Simulation summary

Within PBE+D3, Ta4AlC3 (P63/mmc) is found to have a bulk modulus of 252 GPa. When it is measured, the bulk modulus is 261 GPa (powder, anvil cell compression). delta-yttrium sulfide (No. 11) was studied in HSE06+D3, where its volume equals 22.8 Å³ per atom. In the lab, it shows a volume of 23.57 Å³/atom (293 K, diffraction). Within PBE+U, helvite (Be3Mn4Si3O12S) is found to have an isotropic shear modulus of 45.7 GPa, an isotropic Young's modulus of 120 GPa, an isotropic Poisson's ratio of 0.318, an elastic constant C11 of 160 GPa, an elastic constant C12 of 85.5 GPa and an elastic constant C13 of 85.5 GPa. Within r²SCAN+D4, Ni2MnIn (No. 225) is found to have a net moment of 1.20 μB per atom. In the lab, it shows a net moment of 1.1 μB/atom. Within r²SCAN+rVV10, CoBr2 (P-3m1) is found to have a bulk modulus of 26 GPa. As measured, it has a bulk modulus of 24.9 GPa. cubic double perovskite barium magnesium tungstate was studied in PBE0, where its lattice constant a equals 8.099 Å. When it is measured, a = 8.099 Å (powder X-ray diffraction). B2 YRh was studied in SCAN, where its energy of formation equals -0.93 eV per atom. Experimentally, YRh (Pm-3m) has a formation enthalpy of -152 kJ/mol (298 K, high temperature calorimetry). orthorhombic lanthanum ferrite (on the r2SCAN+U structure) was studied in B3LYP, where its calculated band gap equals 3.57 eV. InSb2Se4Br (C2/m) (on the r2SCAN+rVV10 structure) was studied in LC-ωPBE, where its calculated band gap equals 5.61 eV. Experiment gives InSb2Se4Br (C2/m) a band gap of 1.35 eV (UV-vis diffuse reflectance). portlandite calcium hydroxide was studied in PBEsol, where its isotropic shear modulus equals 21.3 GPa, its isotropic Young's modulus equals 54.0 GPa, its isotropic Poisson's ratio equals 0.267, its elastic constant C11 equals 107 GPa, its elastic constant C12 equals 34.9 GPa and its elastic constant C13 equals 12.1 GPa. As measured, it has a shear modulus of 20.9 GPa (single crystal, Brillouin scattering), a Young's modulus of 52.2 GPa (single crystal, Brillouin scattering), a Poisson's ratio of 0.225 (portlandite, polycrystal average from single-crystal elastic constants, Brillouin spectroscopy), a C11 of 102.8 GPa (single crystal, Brillouin scattering), a C12 of 32 GPa (portlandite, single crystal, Brillouin spectroscopy) and a C13 of 8.4 GPa (single crystal, Brillouin scattering). NiAs-type PtPb was studied in r²SCAN+D3, where its volume equals 21.9 Å³ per atom. In the lab, PtPb (P63/mmc) shows a volume of 21.49 Å³/atom (diffraction). Within optB88-vdW, sodium triborate (No. 14) is found to have an energy of formation of -2.56 eV per atom. Measurements on NaB3O5 (P21/c) find a formation enthalpy of -2299.1 kJ/mol, or -2.6476 eV/atom (monoclinic, 298 K).